{"compound": "trigonal MnTiSe₂", "space_group": "P3̄m1, trigonal", "system": "u: 5.8, double counting: following, kelvin: 600", "method": "PBEsol+DMFT at 600 K with U = 5.8 eV, paramagnetic", "largest long-time local moment (z component, paramagnetic DMFT) [μB]": 4.7, "largest instantaneous local magnetic moment along one axis from DMFT [μB]": 4.76}
{"compound": "monoclinic Li₂TcO₃", "space_group": "C2/m, monoclinic", "method": "r²SCAN", "density ρ [g/cm^3]": 5.10, "formation energy with respect to competing phases [meV atom⁻¹]": -78, "cohesive energy per atom [eV per atom]": 5.01}
{"compound": "orthorhombic Cs₃CdAs₂", "space_group": "Ibam, orthorhombic", "method": "the learned potential PET-MAD, at its own relaxed structure and not DFT's", "mean atomic volume of the MLFF-optimized structure [A^3/atom]": 40.62, "E_f (MLIP energies, MLIP-relaxed geometries) [eV per atom]": -0.433, "ML-potential decomposition energy (negative if stable, all structures relaxed with the same potential) [meV atom⁻¹]": 131}
{"compound": "rhombohedral Ca₃Ir₃ZnGe₄", "space_group": "R3m, rhombohedral", "system": "no spin", "method": "r²SCAN", "density ρ [g/cm^3]": 7.95, "cohesive energy per atom [eV per atom]": 4.69, "total density of states (TDOS) at EF [per eV per atom]": 0.34}
{"compound": "FeB-type YNi", "method": "r²SCAN", "magnetic moment [Bohr magnetons per atom]": 0.00}
{"compound": "trigonal Pb₆Mg₂Ge₁₁O₃₀", "space_group": "P3, trigonal", "method": "r²SCAN+rVV10", "density ρ [g/cm^3]": 6.80, "formation energy with respect to competing phases [meV atom⁻¹]": 25, "cohesive energy per atom [eV per atom]": 4.96}
{"compound": "orthorhombic KNb₂O₄", "space_group": "Pmm2, orthorhombic", "method": "r²SCAN+rVV10", "density ρ [g/cm^3]": 4.78, "formation energy with respect to competing phases [meV atom⁻¹]": 48, "cohesive energy per atom [eV per atom]": 6.32}
{"compound": "monoclinic Sr₂(OH)₃F", "space_group": "P2₁, monoclinic", "method": "r²SCAN+rVV10", "cell volume per atom [A^3/atom]": 11.6}
{"compound": "cubic BaIn₂O₄", "space_group": "Fd3̄m, cubic", "method": "r²SCAN+rVV10", "density ρ [g/cm^3]": 6.43, "formation energy with respect to competing phases [meV atom⁻¹]": 85, "cohesive energy per atom [eV per atom]": 4.86}
{"compound": "rhombohedral Hf₂Ta₇C₈O₂", "space_group": "R3̄m, rhombohedral", "method": "r²SCAN+rVV10", "cell volume per atom [A^3/atom]": 11.6}
{"compound": "rhombohedral NiMnO₂", "space_group": "R3̄m, rhombohedral", "system": "start: HSE06", "method": "G₀W₀@HSE06", "HSE06+G0W0 band gap [eV]": 3.79, "minimum direct quasiparticle gap within a single spin channel (G_0W_0, HSE06 starting point) [eV]": 4.07, "exchange splitting of the conduction band minimum from G0W0 on top of HSE06 [eV]": 0.00, "VBM exchange splitting ΔEex (G₀W₀/HSE06) [eV]": 0.00}
{"compound": "hexagonal NiTa₃S₆", "space_group": "P6₃22, hexagonal", "method": "r²SCAN+rVV10", "ΔEf [eV per atom]": -1.17}
{"compound": "cubic MnFeNi₂", "space_group": "Fm3̄m, cubic", "method": "r²SCAN", "maximum on-site magnetic moment [μB]": 3.72, "magnetization [T]": 2.10, "magnitude of the spin polarization at the Fermi level [%]": 78, "E(lowest non-FM order) − E(FM) [meV per magnetic atom]": 36}
{"compound": "rhombohedral Li₃Mn₄O₇", "space_group": "R3, rhombohedral", "method": "r²SCAN", "energy gain of noncollinear order over the lowest collinear state [meV per magnetic atom]": 0.0, "frozen-geometry noncollinear (NCL) energy gain [meV per magnetic atom]": 0.0, "noncoplanar energy gain ΔE vs. the lowest collinear or coplanar spin arrangement [meV per magnetic atom]": 0.0, "E(trial's own order) − E(lowest order found, collinear or not) [meV per magnetic atom]": 19.0, "m_net per magnetic atom (spins free to rotate) [μB]": 0.00, "magnetisation μ₀M with spins free to rotate [T]": 0.00}
{"compound": "rhombohedral Pb₃Te₂Br₂", "space_group": "R3̄m, rhombohedral", "method": "optB86b-vdW", "density ρ [g/cm^3]": 7.08, "formation energy with respect to competing phases [meV atom⁻¹]": 24}
{"compound": "monoclinic LiScSi₂O₆", "space_group": "C2/c, monoclinic", "method": "r²SCAN", "elastic shear modulus [GPa]": 66, "Young's modulus of elasticity [GPa]": 166}
{"compound": "ICl3", "space_group": "P-1", "method": "r²SCAN+D4", "cell volume per atom [A^3/atom]": 30.5, "experimental value": "volume 30.47 Å³/atom (diffraction)"}
{"compound": "Ba2TaO3N", "space_group": "Immm", "method": "r²SCAN", "magnetic moment [Bohr magnetons per atom]": 0.00}
{"compound": "NaMgBi", "space_group": "P4/nmm", "method": "r²SCAN", "density ρ [g/cm^3]": 4.91, "cohesive energy per atom [eV per atom]": 2.22}
{"compound": "BaMnO2", "space_group": "P4/mmm", "method": "r²SCAN+rVV10", "density ρ [g/cm^3]": 6.18, "formation energy with respect to competing phases [meV atom⁻¹]": 56, "cohesive energy per atom [eV per atom]": 5.27, "total density of states (TDOS) at EF [per eV per atom]": 0.17}
{"compound": "orthorhombic Cr₃MnB₂", "space_group": "Fmm2, orthorhombic", "method": "r²SCAN", "cell volume per atom [A^3/atom]": 9.3}
{"compound": "tetragonal cesium tetrafluoroaurate", "space_group": "P4/mbm, tetragonal", "method": "r²SCAN", "density ρ [g/cm^3]": 5.22, "formation energy with respect to competing phases [meV atom⁻¹]": 13, "cohesive energy per atom [eV per atom]": 3.22}
{"compound": "Na2BaF4", "space_group": "Pnma", "method": "r²SCAN", "magnetic moment [Bohr magnetons per atom]": 0.00}
{"compound": "NiPtF6", "space_group": "P-31c", "method": "GGA-PBE", "magnetic moment [Bohr magnetons per atom]": 0.25, "experimental value": "NiPtF6 (phase not stated): saturation moment per atom 0.138 μB (4.2 K)"}
{"compound": "triclinic CdCr(BF₄)₂", "space_group": "P1̄, triclinic", "method": "r²SCAN+rVV10", "ΔEf [eV per atom]": -2.62}
{"compound": "Pb2MnNbO6", "space_group": "P1", "system": "double counting: following, kelvin: 600", "method": "PBEsol+DMFT at 600 K, paramagnetic", "DMFT-calculated electronic gap of the paramagnet [eV]": 1.9, "largest long-time local moment (z component, paramagnetic DMFT) [μB]": 3.9, "largest instantaneous local magnetic moment along one axis from DMFT [μB]": 3.95}
{"compound": "tetragonal K₃SiF₇", "space_group": "P4/mbm, tetragonal", "method": "r²SCAN", "density ρ [g/cm^3]": 2.88, "formation energy with respect to competing phases [meV atom⁻¹]": 0, "cohesive energy per atom [eV per atom]": 4.54}
{"compound": "orthorhombic Na₂YbCdSb₂", "space_group": "Pmc2₁, orthorhombic", "method": "HSE", "calculated direct gap Eg^dir [eV]": 0.82}
{"compound": "K4Au2O", "space_group": "I4/mmm", "method": "HSE", "magnetic moment [Bohr magnetons per atom]": 0.00}
{"compound": "cubic MgPt", "space_group": "P2₁3, cubic", "method": "r²SCAN", "density ρ [g/cm^3]": 11.36, "formation energy with respect to competing phases [meV atom⁻¹]": 162, "cohesive energy per atom [eV per atom]": 4.45, "total density of states (TDOS) at EF [per eV per atom]": 0.38}
{"compound": "orthorhombic Cr₅ReB₄", "space_group": "Amm2, orthorhombic", "method": "r²SCAN", "magnetic moment [Bohr magnetons per atom]": 0.00}
{"compound": "orthorhombic ThICl₃", "space_group": "I2₁2₁2₁, orthorhombic", "method": "r²SCAN+rVV10", "magnetic moment [Bohr magnetons per atom]": 0.00}